Computed values

Q: What does r2SCAN+rVV10 give for monoclinic AgHg₂GaTe₄ [Pc, monoclinic]?
A: The computed minimum direct band gap is 0.15 eV.

Q: What does r2SCAN+rVV10 give for Be6Al4Si8C11N4 [P3m1]?
A: The computed minimum direct band gap is 3.13 eV.

Q: What does HSE06 hybrid DFT give for rhombohedral K₂RuOsO₆ [R3, rhombohedral]?
A: The computed minimum direct band gap is 1.32 eV.

Q: What does HSE06 hybrid DFT give for Na3Li2SrNbNiAs4 [P1]?
A: The computed minimum direct band gap is 1.14 eV.

Q: What does HSE06 hybrid DFT give for rhombohedral BiSbAsTe₃SI [R3m, rhombohedral]?
A: The computed minimum direct band gap is 0.85 eV.

Task: estimate the r2SCAN+U result for tetragonal Sr₇Mn₄O₁₅ [I4/mmm, tetragonal].
Answer: computed minimum direct band gap 1.06 eV

Task: estimate the SCAN result for tetragonal NbON (niobium oxynitride) [I4₁md, tetragonal].
Answer: computed minimum direct band gap 1.80 eV
Experiment gives NbON (P21/c) a band gap of 2.1 eV (film).

Task: estimate the HSE06 hybrid DFT result for PtP2S6 [C2].
Answer: computed minimum direct band gap 2.13 eV